Computed values

[DFT-r2SCAN] CdVO3F (space group P2_1/m, monoclinic): Vzz(Cd) = 4.92 ×10²¹ V/m², electric field gradient asymmetry η at the cadmium nucleus = 0.03, Vzz(V) = 4.11 ×10²¹ V/m², electric field gradient asymmetry η at the vanadium nucleus = 0.51, V NQCC (absolute value) = 5.17 MHz, highest ν_NQR(V) = 1.08 MHz
[r²SCAN+U] Co2PaUO8 (space group I-4m2, tetragonal): in-plane (ab) electron effective mass = 8.9 m_e, effective electron mass in the c direction = 1.7 m_e
[DFT-r2SCAN] Zr4Rh12P (space group Im-3m): Zr-4d N(EF) per eV per Zr atom = 0.35, Rh-4d N(EF) per eV per Rh atom = 0.85, P-3p N(EF) per eV per P atom = 0.067
[DFT-r2SCAN] Sc8Ge3SeS4 (space group R-3m, rhombohedral): Vzz(Ge) = 0.81 ×10²¹ V/m², electric field gradient asymmetry η at the germanium nucleus = 0.86, Ge NQCC (absolute value) = 3.85 MHz, highest ν_NQR(Ge) = 0.601 MHz, Vzz(Se) = 2.00 ×10²¹ V/m², electric field gradient asymmetry η at the selenium nucleus = 0.00
[r²SCAN+rVV10] Rb3Pb2Br2Cl5 (space group I4/mmm): effective mass of electrons = 0.41 m_e
[r²SCAN+rVV10] K2YAcSe4 (space group P2/m, monoclinic): density of states effective mass for electrons = 0.78 m_e, effective density of states in the conduction band at 300 K = 1.7e+19 per cm³, gap to the next-higher conduction band = 0.09 eV, hole mass = 0.94 m_e, m*_DOS,h = 1.2 m_e, VB effective density of states at 300 K = 3.3e+19 per cm³
[DFT-r2SCAN] Sr3NiSn3 (space group C2/m, monoclinic): average Bader volume of Sr = 21.6 Å^3, average Bader volume of Ni = 22.2 Å^3, average Bader volume of Sn = 40.8 Å^3
[r²SCAN+U shifted to the HSE06 gap] TlMn(CO3)2 (space group P-1): static refractive index n(0) = 1.92, electronic contribution to the dielectric constant = 3.69, optical constant n at 589 nm = 2.01, long-wavelength birefringence = 0.336, birefringence at 589 nm = 0.423, direct absorption edge (α = 1 μm⁻¹) = 2.74 eV
[DFT-r2SCAN] Nb2Co3B2 (space group C2/m, monoclinic): B NQCC (absolute value) = 0.279 MHz, highest ν_NQR(B) = 0.141 MHz
[DFT-r2SCAN] Na2AcPuO6 (space group P2_1/c, monoclinic): density of states effective mass for electrons = 11 m_e, effective density of states in the conduction band at 300 K = 8.8e+20 per cm³, energy of the next same-spin conduction band above the lowest conduction band = 0.00 eV, hole mass = 6.6 m_e, m*_DOS,h = 9.6 m_e, VB effective density of states at 300 K = 7.4e+20 per cm³
[DFT-r2SCAN] MgNiPt2 (space group P4/mmm): magnetic moment per atom = 0.00 μ_B/atom
[DFT-HSE06] La2ZnRuO6 (space group P2_1/m, monoclinic): calculated band gap = 1.86 eV
[DFT-r2SCAN] NaAmPO4 (space group P3m1, trigonal): total spin mag. moment incl. SO coupling = 6.87 μB per formula unit
[DFT-r2SCAN] Ti2Rh5Au (space group Pbam): Ti–Rh nearest-neighbor distance = 2.62 angstrom, dNN(Rh–Rh) = 2.68 angstrom, Rh–Au nearest-neighbor distance = 2.72 angstrom
[r²SCAN+rVV10] Ag2In2SiSe6 (space group Cc): Vzz(Si) = -0.51 ×10²¹ V/m², electric field gradient asymmetry η at the silicon nucleus = 0.67
[DFT-r2SCAN] LaRuGa3 (space group Pm-3m, cubic): average net Bader charge per La atom = 1.31 e, average net Bader charge per Ru atom = -1.11 e, average net Bader charge per Ga atom = -0.07 e
[DFT-r2SCAN] Nb2RhPd6 (space group C2/m, monoclinic): electronic DOS at the Fermi energy = 0.58 per eV per atom
[DFT-r2SCAN] Ra2InRuO6 (space group Fm-3m, cubic): mean atomic spin moment of ruthenium including its induced spin density = 2.93 Bohr magnetons
[r²SCAN+rVV10] Ba7Sb3O2 (space group I4/mmm): 11 component of the elastic stiffness tensor in Voigt notation = 74.6 GPa, 12 component of the elastic stiffness tensor in Voigt notation = 26.1 GPa, 13 component of the elastic stiffness tensor in Voigt notation = 27.1 GPa, 33 component of the elastic stiffness tensor in Voigt notation = 57.6 GPa, 44 component of the elastic stiffness tensor in Voigt notation = 18.8 GPa, 66 component of the elastic stiffness tensor in Voigt notation = 24.3 GPa
[r²SCAN+U] LiFeW2O8 (space group C2/c, monoclinic): largest spin magnetic moment in an atom-centered sphere = 4.01 Bohr magnetons; vs experimental value: ordered moment = 4.2 μB (monoclinic wolframite-type double tungstate, for Fe, 5 K, neutron powder diffraction)
[r²SCAN shifted to the HSE06 gap + spin-orbit coupling] TlInAt2 (space group R-3m, rhombohedral): refractive index for 589 nm light polarised normal to the c axis = 3.92, nc(589 nm) = 3.93
[r²SCAN+rVV10] Ba4Ga4SnSe12 (space group P-42_1c, tetragonal): ab-plane hole mass = 4.8 m_e, mh* along c = 3.1 m_e
[DFT-r2SCAN] Zr9Mo4Rh (space group P6_3/mmc, hexagonal): Drude plasma energy ħΩ_p = 2.13 eV, √⟨v_F²⟩ = 2.02 ×10⁵ m/s, product of electrical resistivity ρ and carrier mean free path λ = 24.1 ×10⁻¹⁶ Ω m², minimum plasma frequency = 2.13 eV, maximum Drude plasma frequency = 2.14 eV, ρ × λ (best axis) = 23.3 ×10⁻¹⁶ Ω m²
[DFT-r2SCAN] AgInW2O8 (space group C2/c, monoclinic): 11 component of the elastic stiffness tensor in Voigt notation = 184 GPa, 12 component of the elastic stiffness tensor in Voigt notation = 109 GPa, 13 component of the elastic stiffness tensor in Voigt notation = 105 GPa, 22 component of the elastic stiffness tensor in Voigt notation = 164 GPa, 23 component of the elastic stiffness tensor in Voigt notation = 86.5 GPa, 33 component of the elastic stiffness tensor in Voigt notation = 232 GPa
[DFT-r2SCAN] Li2AgSn (space group Fm-3m, cubic): number of electrons in occupied 4d states per Ag atom = 9.9, DOS-weighted average of E − EF over occupied Ag 4d states = -4.88 eV, number of electrons in occupied 5s states per Sn atom = 1.6, DOS-weighted average of E − EF over occupied Sn 5s states = -7.31 eV, number of electrons in occupied 5p states per Sn atom = 3.6, DOS-weighted average of E − EF over occupied Sn 5p states = -2.19 eV
[DFT-r2SCAN] NbMnRhGa (space group F-43m, cubic): R at λ = 450 nm = 53 %, R at λ = 550 nm = 56 %, R at λ = 633 nm = 56 %, R at λ = 650 nm = 54 %
[DFT-r2SCAN] BaCe2MnN4 (space group Cmcm, orthorhombic): average net Bader charge per Ba atom = 1.38 e, average net Bader charge per Ce atom = 1.96 e, average net Bader charge per Mn atom = 1.21 e, average net Bader charge per N atom = -1.63 e
[DFT-r2SCAN] EuZn2P2 (space group P-3m1): Zn NQCC (absolute value) = 3.01 MHz, highest ν_NQR(Zn) = 0.903 MHz, Vzz(P) = -1.18 ×10²¹ V/m², electric field gradient asymmetry η at the phosphorus nucleus = 0.00
[DFT-r2SCAN] Nb3AsSe3 (space group P6_3/m, hexagonal): electronic DOS at the Fermi energy = 0.53 per eV per atom
[DFT-r2SCAN] NbNiGe2 (space group P4/nmm): bulk modulus K = 164 GPa
[r²SCAN+U] Rb2MnV2O6Cl2 (space group Iba2, orthorhombic): ΔHf = -2.28 eV atom⁻¹
[DFT-r2SCAN] SrAl2(PO4)2F2 (space group P2_12_12_1, orthorhombic): modulus of rigidity = 68.4 GPa, E-modulus = 171 GPa, Poisson ratio (ν) = 0.25, mass per unit volume = 3.58 g/cm3, B = 116 GPa, universal anisotropy index A^U = 0.39; vs experimental value: SrAl2(PO4)2F2 (orthorhombic): density = 3.59 g/cm³ (calculated from X-ray cell)